First-principles data

As measured, MoO3 (orthorhombic alpha-MoO3, Pnma) has a smallest direct gap of 3.2 eV (nanostructure, diffuse reflectance spectroscopy).
Q: What does HSE06 give for molybdite (molybdenum trioxide)?
A: The calculated smallest direct gap is 4.173 eV.

Task: estimate the SCAN result for Hf2FeCo in P4/mmm.
Answer: net magnetic moment μ 0.3 μB per atom